First-principles data

Crystal	Symmetry	Case	Theory	Remark	Result	expt.
Al2Ga2N3P	P3m1, No. 156	uniaxial strain ∥ [1-100]: +2.4%	PBEsol	-	lattice constant a 3.343 Å; lattice parameter c 10.89 Å; D_calc 4.262 g/cm³; average nearest-neighbor distance 1.983 Å; distance from phosphorus to the closest atom in its first coordination shell 2.208 Å; maximum distance from P to its first-shell neighbors 2.377 Å	-
HgZn6S6Se	R3m, No. 160	-	HSE06	-	theoretical minimum vertical band gap 1.910 eV	-
RuTa3	Pm-3n, No. 223	keeping the Mo3Ru lattice	LAK	-	density of states within about 0.2 eV of the Fermi energy 0.549 states/eV per atom	-
MgBiO3	R-3	-1% biaxial strain in the (10-10) plane	PBEsol	-	strain energy per atom 1.933 meV atom⁻¹; direction-averaged in-plane stress σip (positive for tension) -2.300 GPa	-
Fe3Ru3Ti2HfGe3	Imm2, No. 44	-	SevenNet-0 (machine-learned potential)	-	VRH shear modulus G 22.94 GPa; Young's modulus (Voigt–Reuss–Hill average) 66.00 GPa; highest Γ-point phonon frequency of the simulation cell 234.4 cm^-1; enthalpy of mixing ΔH_mix from the F-43m end members TiRuFeGe and HfRuFeGe -5.827 meV atom⁻¹; Voigt-Reuss-Hill Poisson ratio ν_VRH 0.439; longitudinal wave velocity of the polycrystalline aggregate 4.643 km/s	-
ordered Sc0.5Al0.5N	P4/nmm, No. 129	at 1.5 GPa	r²SCAN	-	atomic volume 10.0 A^3/atom	-
Rh4Ba2Ge2AsP	Amm2, No. 38	-	HSE06	-	polycrystalline shear wave velocity 2.532 km/s; Debye temperature from elastic constants 303.6 K	-
VCl3	R-3c, No. 167	-	AM05	-	density of states within about 0.4 eV of the Fermi energy 0.649 states/eV per atom; DOS spin polarization near EF 99.97 %; maximum local spin moment 1.752 μB	-
CaYPt2	P4/mmm	+0.75% uniaxial strain along [001]	PET-OMat-S (machine-learned potential)	without LO-TO splitting	ω_max(Γ) 219 cm^-1	-
Al3MoTi2	P2/m, No. 10	-	EAM (force field)	-	atomic volume 17.5 A^3/atom	-
AgCs3O	P6_3/mmc, No. 194	-	PBEsol	-	compression modulus 8 GPa	-
PdHfSc2	P4/mmm, No. 123	keeping the Sc2HfCu lattice	HSE06	-	theoretical energy gap 0.00 eV	-
Zn2CdSe3	P3m1, No. 156	at 4.5 GPa	HISS	-	theoretical minimum vertical band gap 2.467 eV	-
Al2NbNi	P4/mmm, No. 123	-	LDA	-	formation enthalpy -0.43 eV per atom	-
Al7CuLa2	P4mm, No. 99	-	LDA	doubtful: the average over energy may be far from the value at the Fermi level itself, and can even change the other way	density of states within about 0.2 eV of the Fermi energy 0.388 states/eV per atom	-
NiCa2N2	C2/m, No. 12	-	MACE-MPA-0 (machine-learned potential)	-	minimum optical phonon frequency ω_min at the Γ point (imaginary modes negative) 108.0 cm^-1	-
NiCN2	R-3m	-3% biaxial strain in the (0001) plane	HSE06	-	ε⊥ (normal to the (0001) plane) 1.286 %	-
Cu3As2O8	P-1	-	PBEsol	not the ground state	net magnetic moment μ 0.19 μB per atom	-
Fe2RuOsP8	C2/m, No. 12	-	HSE06	-	theoretical minimum vertical band gap 1.492 eV	-
RbCl2F	P4/mmm, No. 123	-	LDA	-	formation enthalpy -1.61 eV per atom	-
Li2Ga2S2TeSe	C2	-	r²SCAN	-	hole effective mass mh* harmonically averaged over directions 0.525 m_0; highest Γ-point phonon frequency of the simulation cell 344.5 cm^-1; enthalpy of mixing ΔH_mix from the I212121 end members LiGaSTe and LiGaSSe 3.514 meV atom⁻¹	-
PdPtAl2	P4/mmm, No. 123	keeping the Mg2PtPd lattice	MS1	-	theoretical energy gap 0.00 eV	-
Pt6MgSi	P4/mmm, No. 123	-	OFR2	-	formation enthalpy -0.48 eV per atom	-
AlN	Fm-3m, No. 225	strained +1.2% in shear between [110] and [001]	LDA	-	strain energy per atom 1.166 meV atom⁻¹; shearing stress 3.863 GPa	-
Pt2InZn	Pmmm	-	LDA	-	density of states within about 0.2 eV of the Fermi energy 0.243 states/eV per atom	-
Cu3Ti-type SnCu3	-	-	r²SCAN	-	lattice constant a 4.280 Å; lattice parameter b 5.477 Å; lattice parameter c 4.788 Å; D_calc 9.153 g/cm³; average nearest-neighbor distance 2.609 Å; distance from tin to the closest atom in its first coordination shell 2.704 Å	a = 4.32, b = 5.49, c = 4.74 Å (diffraction, on the paper's own axes), density 8.9 g/cm³ (orthorhombic Cu3Ti type)
Bi3Sc3Cd3SeS2	Cm, No. 8	-	SCAN	doubtful: it includes the strain energy of another functional's geometry	formation enthalpy -0.58 eV per atom	-
MgCdGe2Bi4	I-4	-	TM	-	density of states within about 0.4 eV of the Fermi energy 0.139 states/eV per atom	-
AlCrF6	R-3, No. 148	-	r²SCAN	-	atomic volume 11.2 A^3/atom	-
ZrTiSSe3	P3m1, No. 156	-	LDA	doubtful: it includes the strain energy of another functional's geometry	formation enthalpy -1.38 eV per atom	-
Y3Ru2Ni	P4/mmm	+1% biaxial strain in the (110) plane	r²SCAN	-	lattice constant a 3.405 Å; lattice parameter c 10.15 Å; D_calc 7.445 g/cm³; average nearest-neighbor distance 2.906 Å; distance from yttrium to the closest atom in its first coordination shell 2.887 Å; maximum distance from Y to its first-shell neighbors 2.995 Å	-
Ni2BaP2	I4/mmm, No. 139	(001)-plane biaxial strain: +3.6%	HSE06	-	theoretical energy gap 0.00 eV	unstrained Ni2BaP2 (122 type, I4/mmm): band gap 0 eV (a metal, no gap)